DFT results

formula & space group & system & experiment & functional & remark & work function [eV] \\
\hline
TaRuN & P4/nmm & (100) slab, t_film = 4.5 Å & - & DFT (PBE) & - & 4.38 \\
PdPtSi2 & Pmn21 & (100) slab, t_film = 5.4 Å & - & DFT (PBE) & - & 4.68 \\
L12 LaPd3 & Pm-3m & (111) slab, t_film = 4.8 Å & - & optB88-vdW & - & 3.55 \\
TaB2 & - & (11-20) film, about 9 Å thick & - & PW91 & - & 4.77 \\
rock-salt lutetium bismuthide & Fm-3m & (001) slab, t_film = 9.2 Å & - & DFT (LDA) & doubtful & 4.07 \\
4H-niobium diselenide & - & freestanding sheet, N = 2 layers & NbSe2 (P63/mmc): work function = 5.9 eV & rev-vdW-DF2 & - & 5.80 \\
GaAl6 & C2/m & (100) slab, t_film = 9.4 Å & - & DFT (PBEsol) & - & 4.07 \\
Cu3Au-type MnNi3 & - & (111) slab, t_film = 4.1 Å & - & DFT (PBEsol) & - & 4.59 \\
ScB2N3 & C2/m & (100) slab, t_film = 5.3 Å & - & DFT (PBE) & doubtful & 4.31 \\
ordered NbAs0.5P0.5 & Pc & (010) slab, t_film = 4.8 Å & - & WC & - & 4.59 \\
Ti & P6/mmm & (0001) surface, 14.9 Å film & Ti (P63/mmc): work function = 4.45 eV ((0001) face) & DFT (r2SCAN) & - & 3.35 \\
AuCuSn2 & P-3m1 & (11-20) slab, t_film = 6.3 Å & - & DFT (PBEsol) & - & 4.43 \\